Calculated properties

Ir3Ge7-type Mo3Sb7, at a pressure of 1 GPa by PBE (remark: doubtful) → density of electronic states g(E) within roughly 0.4 eV on either side of the Fermi level 0.721 states/eV per atom
fct PtFe, -1.5% isotropic strain within the (110) plane by PBEsol (remark: not the ground state) → density of electronic states g(E) within roughly 0.4 eV on either side of the Fermi level 1.074 states/eV per atom, largest atomic spin magnetic moment 2.794 μ_B, E(ε) − E(0) 5.966 meV/atom, average in-plane stress (tensile positive) -4.914 GPa; vs expt.: PtFe (P4/mmm): ordered moment = 2.8 μB (for Fe, by neutron diffraction, on a bulk sample)
hafnium vanadium selenide (HfVSe4) (Pc) by LAK → density of electronic states g(E) within roughly 0.4 eV on either side of the Fermi level 0.335 states/eV per atom, near-EF spin polarization 78.94 %, largest atomic spin magnetic moment 1.737 μ_B
Mo3VS8 (Imm2), +4.5% shear strain between [100] and [001] by r2SCAN → density of electronic states g(E) within roughly 0.4 eV on either side of the Fermi level 0.229 states/eV per atom
zirconium platinum selenide (ZrPt3Se8) (P2/m), -0.8% isotropic strain within the (001) plane by r2SCAN → density of electronic states g(E) within roughly 0.4 eV on either side of the Fermi level 0.191 states/eV per atom
niobium tungsten oxide (NbW3O8) (Cmmm) by PBEsol → density of electronic states g(E) within roughly 0.4 eV on either side of the Fermi level 0.322 states/eV per atom
BaCaSi4 (C2221), +1.5% biaxial strain in the (010) plane by vdW-DF2 → density of electronic states g(E) within roughly 0.4 eV on either side of the Fermi level 0.206 states/eV per atom
Fe (I4/mmm), -1.5% isotropic strain within the (001) plane by PBEsol → density of electronic states g(E) within roughly 0.4 eV on either side of the Fermi level 1.244 states/eV per atom, largest atomic spin magnetic moment 1.283 μ_B, E(ε) − E(0) 8.282 meV/atom, average in-plane stress (tensile positive) -8.801 GPa; vs expt.: unstrained Fe (γ (fcc)): ordered moment = 0.7 μB (for Fe, precipitates in fcc copper, 1.5-4.6 K, neutron diffraction)
TiMo2NbS8 (P3m1), -2% uniaxial strain along [1-100] by r2SCAN+rVV10 → density of electronic states g(E) within roughly 0.4 eV on either side of the Fermi level 0.268 states/eV per atom
Ru11Rh (Amm2), +2.4% biaxial strain in the (010) plane by r2SCAN+D3(BJ) → density of electronic states g(E) within roughly 0.4 eV on either side of the Fermi level 0.849 states/eV per atom, E(ε) − E(0) 32.95 meV/atom, average in-plane stress (tensile positive) 15.71 GPa
SiSn (Cm) by revTPSS (remark: doubtful) → density of electronic states g(E) within roughly 0.4 eV on either side of the Fermi level 0.432 states/eV per atom
Si6CSn5 (Cm), uniaxial strain ∥ [100]: +2.4%, transverse dimensions constant by PBE → density of electronic states g(E) within roughly 0.4 eV on either side of the Fermi level 0.392 states/eV per atom, E(ε) − E(0) 2.190 meV/atom, uniaxial normal stress (compression negative) 1.400 GPa
Na2V3S6Te (P-62m) by PBEsol → density of electronic states g(E) within roughly 0.4 eV on either side of the Fermi level 0.402 states/eV per atom
ruthenium cobalt nickel silicide (RuCo2NiSi8) (C2/m), -0.5% isotropic strain within the (010) plane by PBEsol (remark: doubtful: the average over energy may be far from the value at the Fermi level itself, and can even change the other way) → density of electronic states g(E) within roughly 0.4 eV on either side of the Fermi level 0.369 states/eV per atom
W2GeSi3 (Pm) by RPBE → density of electronic states g(E) within roughly 0.4 eV on either side of the Fermi level 0.152 states/eV per atom
GaB5N3As3 (P3m1), at 4.5 GPa by GFN1-xTB (tight binding) → density of electronic states g(E) within roughly 0.4 eV on either side of the Fermi level 0.081 states/eV per atom